Q: What does HSE06 give for B2LuO6Sc [R-3]?
A: The theoretical smallest direct band-gap energy Eg,dir is 6.59 eV, the crystallographic density Dx is 5.25 g/cm^3 and the energy relative to competing phases is 7 meV/atom.

Task: estimate the HSE06 result for FeAlO4 (iron aluminum oxide) [P2_1/c].
Answer: theoretical smallest direct band-gap energy Eg,dir 1.07 eV

Task: estimate the HSE06 result for Ga2O7Si2 [C2/c].
Answer: theoretical smallest direct band-gap energy Eg,dir 5.94 eV, theoretical Eg^SOC 5.94 eV, crystallographic density Dx 4.18 g/cm^3 and energy relative to competing phases 36 meV/atom

Q: What does HSE06 give for scheelite-type lead tungstate?
A: The theoretical smallest direct band-gap energy Eg,dir is 4.55 eV.
As measured, it has a band gap of 3.9 eV (scheelite).

Q: What does r²SCAN give for ordered W0.5Mo0.5O3 [Amm2]?
A: The theoretical smallest direct band-gap energy Eg,dir is 1.92 eV.

Q: What does HSE06 give for Ca2Zr3O8 (calcium zirconium oxide) [C2/m]?
A: The theoretical smallest direct band-gap energy Eg,dir is 5.51 eV.

Task: estimate the HSE06 result for β-tin tetraborate.
Answer: theoretical smallest direct band-gap energy Eg,dir 5.45 eV

Task: estimate the r²SCANh result for Hf2ZrN4 (hafnium zirconium nitride) [C2/m].
Answer: theoretical smallest direct band-gap energy Eg,dir 1.88 eV, theoretical Eg^SOC 1.86 eV and crystallographic density Dx 9.02 g/cm^3

Task: estimate the r²SCANh result for FeB2 (iron diboride) [Pnma].
Answer: theoretical smallest direct band-gap energy Eg,dir 1.37 eV, crystallographic density Dx 6.14 g/cm^3 and energy relative to competing phases 148 meV/atom

Q: What does HSEsol give for HgBeTe2 (mercury beryllium telluride) [I-42d] (no spin)?
A: The theoretical smallest direct band-gap energy Eg,dir is 1.94 eV and the crystallographic density Dx is 7.12 g/cm^3.

Task: estimate the HSE06 result for BiIn2S4 (bismuth indium sulfide) [P4/nnc].
Answer: theoretical smallest direct band-gap energy Eg,dir 2.90 eV and theoretical Eg^SOC 2.11 eV

Q: What does HSE06 give for ordered Mg0.75Zn0.25Te [I-42m]?
A: The theoretical smallest direct band-gap energy Eg,dir is 2.94 eV and the theoretical Eg^SOC is 2.65 eV.

Task: estimate the HSE06 result for Ba6ZrO8 (barium zirconium oxide) [Fm-3m].
Answer: theoretical smallest direct band-gap energy Eg,dir 4.00 eV and theoretical Eg^SOC 3.92 eV

Q: What does HSE06 give for ClCsF2 [R-3m]?
A: The theoretical smallest direct band-gap energy Eg,dir is 5.53 eV.

Task: estimate the HSE06 result for ZnAlON [Pmc21].
Answer: theoretical smallest direct band-gap energy Eg,dir 3.88 eV

Q: What does HSE06 give for SmInO3 (samarium indium oxide) [Pnma] (remark: 4f levels left out)?
A: The theoretical smallest direct band-gap energy Eg,dir is 4.30 eV and the theoretical Eg^SOC is 4.30 eV.
When it is measured, the optical gap is 4.12 eV (powder, diffuse reflectance).